Computed values

| Crystal | Symmetry | System | Functional | Remark | Result | measured |
|---|---|---|---|---|---|---|
| CoC2N2S2 | C2/m | at 2 GPa | r²SCAN+rVV10 | doubtful | unit-cell parameter c 5.779 Å | CoC2N2S2 (C2/m): a = 10.612, b = 3.709, c = 6.14 Å (1.5 K, neutron powder diffraction, on the paper's own axes) |
| CuCaO2 | P4/mmm, No. 123 | +2% axial strain in the [100] direction | r²SCAN | - | unit-cell parameter c 3.159 Å; crystal density 4.800 g/cm³; mean nearest-neighbour distance 2.056 Å; shortest center-to-vertex distance in the Ca coordination polyhedron 2.470 Å; longest center-to-vertex distance in the Ca coordination polyhedron 2.513 Å; average lateral strain -0.530 % | unstrained CuCaO2 (P4/mmm): a = 3.853, c = 3.177 Å (powder) |
| HgZn4SSe4 | R3m | -0.5% biaxial strain in the (10-10) plane | HSE06 | - | unit-cell parameter c 49.74 Å; crystal density 5.716 g/cm³; mean nearest-neighbour distance 2.446 Å; shortest center-to-vertex distance in the Se coordination polyhedron 2.449 Å; longest center-to-vertex distance in the Se coordination polyhedron 2.620 Å; out-of-plane strain normal to (10-10) 0.440 % | - |
| V3Ti5 | P4/mmm, No. 123 | - | r²SCAN | doubtful | unit-cell parameter c 12.66 Å | - |